Experiment gives RuO2 (P42/mnm) at ambient pressure a volume of 10.45 Å³/atom (diffraction). According to GFN1-xTB (tight binding), rutile ruthenia (at 6 GPa) has a volume of 10.2 Å³ per atom.

At the PBEsol+U level, Eu2STe (P4/mmm, No. 123) shows a net magnetic moment of 3.50 μB per atom.

At the LDA (VWN) level, a free-standing 2D crystal of tin(II) oxide (uniaxial Δa/a_0 = -3%, with a the shortest lattice vector) shows a calculated smallest direct gap of 3.207 eV.

According to DFT-PBE, MgCuPBr (Pmm2, No. 25) (keeping the MgCuPI lattice) has a density of states within about 0.2 eV of the Fermi level of 0.355 states/eV per atom and a mean Fermi velocity of 3.961 10⁵ m/s.